{"compound": "AuSbS", "space_group": "Pmn2_1", "method": "PBEsol", "density [g/cm³]": 8.240, "mean distance to the nearest neighbour [Å]": 2.479, "lattice constant a [Å]": 3.874, "lattice constant b [Å]": 4.861, "mean distance from the Au site to its 6 nearest neighbours [Å]": 2.757}
{"compound": "2H-NbSe2", "system": "+1.5% biaxial strain in the (0001) plane", "method": "rVV10", "density of states within about 0.2 eV of the Fermi level [states/eV per atom]": 1.051, "energy relative to the unstrained cell [meV/atom]": 5.508, "mean in-plane stress, positive in tension [GPa]": 2.420}
{"compound": "GaAl5N5P", "space_group": "P3m1", "method": "r2SCAN", "density of states within about 0.4 eV of the Fermi level [states/eV per atom]": 0.075}
{"compound": "SnSi2O6", "space_group": "Ima2", "method": "r2SCAN", "mean distance from Sn to its 4 nearest neighbours [Å]": 1.930}
{"compound": "SrCu2O2", "space_group": "I41/amd", "system": "-1% uniaxial strain along [001]", "method": "PBEsol", "energy relative to the unstrained cell [meV/atom]": 0.649, "uniaxial stress, positive in tension [GPa]": -1.462}
{"compound": "Hg3S2Se", "space_group": "R3m", "method": "PET-OMat-S (machine-learned potential)", "bulk modulus [GPa]": 46}
{"compound": "CsLi2P", "space_group": "R-3m", "method": "PBEsol+D3(BJ)", "formation energy [eV per atom]": -0.64}
{"compound": "ordered NbAs0.125P0.875", "space_group": "Cmm2", "system": "at 3 GPa", "method": "HSE06", "volume [Å³ per atom]": 15.6}
{"compound": "SrZnSn3", "space_group": "I4mm", "method": "PET-OMAD-S (machine-learned potential)", "volume [Å³ per atom]": 26.9}
{"compound": "AgCuHgSnS4", "space_group": "I-4", "system": "+0.5% biaxial strain in the (100) plane", "method": "r2SCAN", "volume [Å³ per atom]": 23.0}
{"compound": "hexagonal Y2O3", "space_group": "P-3m1", "system": "+1.5% uniaxial strain along [1-100]", "observed": "unstrained Y2O3 (Ia-3): thermal conductivity 13.5 W/(m K) (approximate value); unstrained Y2O3 (cubic, Ia-3): thermal conductivity 14 W/(m K) (polycrystal, 300 K)", "method": "r2SCAN", "lowest optical phonon at the zone centre (negative if imaginary) [cm⁻¹]": 140.4, "mean lattice thermal conductivity at 300 K [W/(m K)]": 5.829, "lattice thermal conductivity across the c axis at 300 K [W/(m K)]": 5.844, "lattice thermal conductivity along the c axis at 300 K [W/(m K)]": 5.798, "mean lattice thermal conductivity at 300 K with a single isotope of each element [W/(m K)]": 5.831}
{"compound": "NaInZrF6", "space_group": "P312", "method": "G0W0+BSE", "binding energy of the lowest direct exciton [eV]": 1.280, "energy of the lowest bright exciton [eV]": 6.393, "refractive index at 589 nm with excitons": 1.592}
{"compound": "TiSiO4", "space_group": "I-4", "system": "+1.5% biaxial strain in the (001) plane", "method": "QSGW", "calculated smallest direct gap [eV]": 9.001}
{"compound": "InCdVBr6", "space_group": "P312", "method": "HISS", "calculated band gap [eV]": 0.00}
{"compound": "Mg2ZnAl6", "space_group": "C2/m", "method": "HISS", "calculated band gap [eV]": 0.00}
{"compound": "InMnVBr6", "space_group": "P312", "method": "rMGGAC", "magnetic moment [μB per atom]": 0.78}
{"compound": "NiAs-type MgS", "space_group": "P63/mmc", "observed": "MgS (Fm-3m): volume 17.61 Å³/atom (diffraction)", "method": "PBEsol", "volume [Å³ per atom]": 17.5}
{"compound": "Ti2AlC", "space_group": "R3m", "method": "HSE12", "density of states within about 0.2 eV of the Fermi level [states/eV per atom]": 0.211, "mean Fermi velocity [10⁵ m/s]": 6.310}
{"compound": "MgCaTe2", "space_group": "P4/mmm", "method": "PET-OMAD-S+D3(BJ) (machine-learned potential)", "remark": "without LO-TO splitting", "highest zone-center phonon [cm⁻¹]": 224}
{"compound": "ScYN2", "space_group": "P4mm", "method": "HSE06", "density [g/cm³]": 5.157, "mean distance to the nearest neighbour [Å]": 2.264, "lattice constant a [Å]": 3.337, "lattice constant c [Å]": 14.05, "mean distance from the Y site to its 6 nearest neighbours [Å]": 2.378}
{"compound": "TaWO4", "space_group": "P-42_1m", "method": "r2SCAN-L", "density of states within about 0.4 eV of the Fermi level [states/eV per atom]": 0.356}
{"compound": "BaInGa3", "space_group": "I-4m2", "method": "HSE06", "lowest optical phonon at the zone centre (negative if imaginary) [cm⁻¹]": 30.30}
{"compound": "Ti2NbB2", "space_group": "P4/mbm", "method": "HSE06", "calculated band gap [eV]": 0.00}
{"compound": "ordered In0.8Al0.2Sb", "space_group": "I-4m2", "method": "r2SCAN", "bulk modulus [GPa]": 46}
{"compound": "CdMgAsO4F", "space_group": "C2/c", "method": "PBEsol+D3", "calculated smallest direct gap [eV]": 2.579}
{"compound": "SrBe2P2", "space_group": "P-3m1", "method": "PET-OMAD-S+D3(BJ) (machine-learned potential)", "lowest optical phonon at the zone centre (negative if imaginary) [cm⁻¹]": 138.4, "mean lattice thermal conductivity at 300 K [W/(m K)]": 20.06, "lattice thermal conductivity across the c axis at 300 K [W/(m K)]": 23.53, "lattice thermal conductivity along the c axis at 300 K [W/(m K)]": 13.13, "mean lattice thermal conductivity at 300 K with a single isotope of each element [W/(m K)]": 20.18}
{"compound": "CsRb2AsF6", "space_group": "R3", "system": "on the lattice of CsRb2SbF6", "method": "CAM-B3LYP", "calculated smallest direct gap [eV]": 9.333}
{"compound": "zinc-blende HgSe", "space_group": "F-43m", "system": "-1.5% uniaxial strain along [111]", "method": "Stillinger-Weber (force field)", "energy relative to the unstrained cell [meV/atom]": 1.178, "uniaxial stress, positive in tension [GPa]": -0.885}
{"compound": "ScIn2S4", "space_group": "Imma", "method": "PBEsol", "elastic Debye temperature [K]": 232.8}
{"compound": "KF2H", "space_group": "P63/mmc", "method": "HISS", "calculated band gap [eV]": 9.76}
{"compound": "Ga3SbNAs3", "space_group": "Pmm2", "method": "r2SCAN", "volume [Å³ per atom]": 21.5}
{"compound": "Cd6ZnS2Se5", "space_group": "R3m", "method": "HSE06", "volume [Å³ per atom]": 27.1}